When cubic LaIn3 (Pm-3m, No. 221) is calculated with PBE+D3(BJ), the volume is 26.4 Å³ per atom.

We ran PBEsol on fcc hafnium and found that its volume is 21.6 Å³ per atom. In experiments on Hf (P63/mmc), the volume is 22.35 Å³/atom (diffraction).

We ran r²SCAN on hexagonal diamond silicon (P63/mmc, No. 194) (+3% biaxial strain in the (10-10) plane) and found that its volume is 21.1 Å³ per atom. Measurements on unstrained Si (Fd-3m) find a volume of 20.02 Å³/atom (298 K, diffraction).

When cubic ScAg2Al (Fm-3m, No. 225) is calculated with LDA, the volume is 16.7 Å³ per atom. As measured, it has a volume of 17.68 Å³/atom (diffraction).

When zinc-blende ZnS (F-43m) (-1.5% uniaxial strain along [001]) is calculated with PET-OMat-S (machine-learned potential), the volume is 20.1 Å³ per atom. In experiments on unstrained ZnS (F-43m), the volume is 19.84 Å³/atom (diffraction).

When rhombohedral sodium indate (R-3m, No. 166) (-0.75% uniaxial strain along [0001]) is calculated with PBEsol, the volume is 12.3 Å³ per atom.

We ran LDA on cubic sodium hydride (Fm-3m, No. 225) and found that its volume is 12.9 Å³ per atom. Experiment gives NaH (Fm-3m) a volume of 14.53 Å³/atom (diffraction).

We ran PBE on KNa3F4 (Pm-3m) and found that its volume is 15.2 Å³ per atom.